AM05 gives a (100)-oriented surface of NbSbSi (space group No. 129) (5.4 Å thick film) (remark: doubtful: it includes the strain energy of another functional's geometry) a surface energy per unit area of 1.9 J m-2.
DFT-r2SCAN predicts that a slab cut parallel to the (100) plane of AgAuPd (~9 Å thick, indexed on the ordered crystal's axes) has a vacuum work function of 4.9 eV.
WC gives Si (space group No. 11) a calculated minimum direct energy gap of 0.182 eV. In experiments on Si (diamond, Fd-3m), the smallest direct gap is 3.3 eV (300 K).
mTASK gives MgO6V2Zr (space group No. 146) a maximum site-projected spin moment of 2.029 μB.
DFT-r2SCAN gives a (110) film of Hf4C3N (about 11 Å thick ({100} on the underlying cubic axes), with Ge for the outermost C) a DOS within ~0.2 eV of EF of 0.293 states/eV per atom.
DFT-r2SCAN gives a (10-10)-oriented surface of S5SeZn6 (space group No. 157) (5.7 Å thick film) an ionization potential of 6.4 eV.
DFT (LDA) gives V_Sn× (site 5 of 7) in Si9Sn7 (space group No. 8) (48 atoms per supercell) (remark: doubtful: a label or description may not fit the structure that was computed) a total magnetization of the cell of 0.002 μB and a maximum site-projected spin moment of 0.001 μB.
r²SCANh predicts that SSeZr (space group No. 74) (remark: doubtful: it includes the strain energy of another functional's geometry) has a ΔH_mix relative to ZrS2 (Fd-3m) and ZrSe2 (Fd-3m) of 1.740 meV/atom.
AM05 gives alpha-MoB2 (space group P6/mmm) a DOS within ~0.4 eV of EF of 0.485 states/eV per atom.
DFT-HSE06 gives the (010) surface of La3PSe2 (space group C2/m) (6.4 Å film) (remark: doubtful: it includes the strain energy of another functional's geometry) a surface energy per unit area of 1.2 J m-2.
N12-SX gives a (001)-oriented surface of Br3K (space group No. 2) (21.0 Å thick film) a calculated minimum direct energy gap of 2.759 eV.
MS1 gives As2FeZr6 (space group No. 189) a DOS within ~0.4 eV of EF of 0.889 states/eV per atom.
AM05 predicts that a (001) film of Y2Pt6Al (about 12 Å thick (on the ordered crystal's own axes), with Pd for the outermost Pt) has a DOS within ~0.2 eV of EF of 0.373 states/eV per atom.
DFT-HSE06 predicts that a (010)-oriented surface of Pb2SeTe (space group No. 31) (12.6 Å thick film) (remark: doubtful: the cells may differ in a second way, such as a distortion that only some of them made, so their differences needn't come from the stated change) has a calculated minimum direct energy gap of 1.149 eV. As measured, bulk PbSe0.5Te0.5 (alloy, Fm-3m) has a band gap of 0.3 eV (300 K, optical gap).
DFT-PBEsol predicts that a (110)-oriented surface of Mo3NbTa2 (space group No. 123) (9.0 Å thick film) has a surface energy per unit area of 2.9 J m-2.
PET-MAD-S 1.6 (machine-learned potential) predicts that Au2CsK2 (space group No. 36) has a V/N of 39 Å³/atom.
DFT-HSE06 gives Si_Ge in GeNi2O4 (space group No. 141) (on 1 of 4 sublattice sites) a calculated widest gap in the density of states around EF of 4.016 eV, a calculated energy gap between occupied and unoccupied states of 4.016 eV, a total magnetization of the cell of 16 μB and a maximum site-projected spin moment of 1.712 μB.
DFT-PBEsol gives the (11-20) surface of Pt2AuZn7 (space group P3m1) (8.5 Å film) a surface energy per unit area of 1.0 J m-2.
PET-OMat-S (machine-learned potential) gives a neutral Te vacancy in La5Si2Te (space group Fmmm) (32-atom cell, from the pure elements) an E_form of 3.8 eV.
DFT-HSE06 predicts that LaOSe2V (space group No. 12) (remark: doubtful) has a calculated band gap Eg of 0.7 eV.
DFT-r2SCAN predicts that a (001) film of Mg2YNi (about 12 Å thick (on the ordered crystal's own axes), with Cd for the outermost Mg) has a DOS within ~0.2 eV of EF of 0.539 states/eV per atom.
DFT-r2SCAN gives a (110)-oriented surface of Al4Fe5Si (space group No. 123) (8.0 Å thick film) a net magnetic moment μ of 0.9 μ_B/atom.
DFT-HSE06 predicts that MoPt2Si3 (space group Pmc21) has a DOS within ~0.4 eV of EF of 0.161 states/eV per atom.
DFT-HSE06 predicts that a (110)-oriented surface of AuMoV2 (space group No. 123) (4.4 Å thick film) has a vacuum work function of 4.4 eV.